First-principles data

compound  space group  method  volume per atom [Å³ per atom]  experiment
GaNbO4  P2/c  r²SCAN  10.6  GaNbO4 (C2): volume 12.59 Å³/atom (diffraction)
TaRh3  P63/mmc  PET-MAD-S 1.6 (machine-learned potential)  14.5  TaRh3 (Pm-3m): volume 14.38 Å³/atom (diffraction)